Computed values

CuGa4Ir3La2 (space group P-4m2, #115), biaxially strained by -1% in the (110) plane by PET-OMAD-S (machine-learned potential) => volume per atom 18.4 Å³/atom
Al6IrNiTi4 (space group Imm2, #44) by r2SCAN meta-GGA => volume per atom 14.9 Å³/atom
Cu6Ga (space group R-3m, #166) by HISS+SOC => volume per atom 12.3 Å³/atom
InNbCN (space group P-6m2) by r2SCAN meta-GGA => volume per atom 12.1 Å³/atom
Hf6RhSn2 (space group P-62m) by r2SCAN meta-GGA => volume per atom 21.0 Å³/atom
Ge2NbSi2Ti (space group C2, #5), uniaxial [010] strain of -0.8% by PET-OMAD-S (machine-learned potential) => volume per atom 14.8 Å³/atom
chlorine (space group Pbca, #61), under an applied pressure of 4 GPa by HSE06+D3 => volume per atom 23.1 Å³/atom [measured: Cl (Cmce) at ambient pressure: volume 28.35 Å³/atom (100 K, diffraction)]
C8H12S4 (space group P-1, #2) by vdW-DF-cx => volume per atom 11.1 Å³/atom
BaFe4P4Y (space group P4/mmm, #123), under an applied pressure of 3 GPa by MACE-MPA-0 (machine-learned potential) => volume per atom 15.8 Å³/atom
GaNbZr (space group I4/mmm, #139), uniaxial [110] strain of +1% by PET-OMAD-S (machine-learned potential) => volume per atom 18.6 Å³/atom
A-type yttrium oxide (space group P-3m1, #164) by SevenNet-0 (machine-learned potential) => volume per atom 13.9 Å³/atom [measured: Y2O3 (Ia-3): volume 14.89 Å³/atom (diffraction)]
Al4Pt2W (space group R-3m, #166) by r2SCAN meta-GGA => volume per atom 15.6 Å³/atom